Computed values

According to LDA (VWN), tungsten nitride (WN) in P6_3mc (fixed NbN cell) has a N(E) within ~0.2 eV of EF of 0.807 states/eV per atom and a Fermi-surface average of vF of 3.635 10⁵ m/s.
At the GGA-PBE level, potassium gadolinium iridium sulfide (KGdIr2S6) in P4/mmm shows a N(E) within ~0.2 eV of EF of 0.861 states/eV per atom and a spin polarization around the Fermi energy of 2.62 %.
At the LDA level, V in Im-3m shows a N(E) within ~0.2 eV of EF of 1.654 states/eV per atom, a Fermi-surface average of vF of 4.257 10⁵ m/s, a Hill shear modulus of 26.53 GPa, a Young's modulus E in the Hill approximation of 76.33 GPa, a second-order elastic constant C11 of 315.3 GPa and a second-order elastic constant C12 of 153.1 GPa. In the lab, it shows a shear modulus of 48.3 GPa, a Young's modulus of 127 GPa, a C11 of 227.9 GPa (single crystal, 293 K, ultrasonic) and a C12 of 119 GPa (single crystal, 300 K).
According to r²SCAN, the Nb-Cr-Mo compound NbCrMo in P3m1 (fixed NbWMo cell) has a N(E) within ~0.2 eV of EF of 0.624 states/eV per atom and a Fermi-surface average of vF of 5.875 10⁵ m/s.
At the GGA-PBE level, the Nb-W-Mo compound Nb2WMo3 in Cmm2 (biaxial ε∥ = -1%, (001) plane) shows a N(E) within ~0.2 eV of EF of 0.532 states/eV per atom, a total energy per atom referenced to zero strain of 4.047 meV per atom and a mean biaxial stress (tension positive) of -3.665 GPa.
At the WC level, a free-standing 2D crystal of TiOBr shows a N(E) within ~0.2 eV of EF of 0.511 states/eV per atom.
According to GGA-PBEsol, titanium silicide (TiSi) in Cmmm has a N(E) within ~0.2 eV of EF of 0.537 states/eV per atom.
According to GGA-PBEsol, the Au-Pd-In compound Au2PdIn in P4/mmm (biaxial ε∥ = -1%, (001) plane) has a N(E) within ~0.2 eV of EF of 0.424 states/eV per atom, a Fermi-surface average of vF of 7.054 10⁵ m/s and a mean biaxial stress (tension positive) of -0.591 GPa.
At the optB88-vdW level, ScV2N2Br in P-6m2 (+1.5% axial strain in the [1-100] direction) shows a N(E) within ~0.2 eV of EF of 0.803 states/eV per atom, a total energy per atom referenced to zero strain of 2.142 meV per atom and a uniaxial stress (+ tensile, − compressive) of 3.452 GPa.
At the LDA level, rock-salt NiO (remark: not the ground state) shows a N(E) within ~0.2 eV of EF of 0.887 states/eV per atom, a Fermi-surface average of vF of 4.269 10⁵ m/s and a largest local magnetic moment (spin contribution) of 0.001 μB. In experiments on NiO (Fm-3m), the ordered moment is 2 μB (rock salt, for Ni).
According to GGA-PBEsol, CaCu5-type LaNi5 in P6/mmm (at 4 GPa) has a N(E) within ~0.2 eV of EF of 1.050 states/eV per atom, a spin polarization around the Fermi energy of -16.97 % and a largest local magnetic moment (spin contribution) of 0.317 μB.
According to rev-vdW-DF2, WVSeTe3 in P3m1 (fixed WMoSeTe3 cell) (remark: doubtful) has a N(E) within ~0.2 eV of EF of 0.334 states/eV per atom and a spin polarization around the Fermi energy of -38.30 %.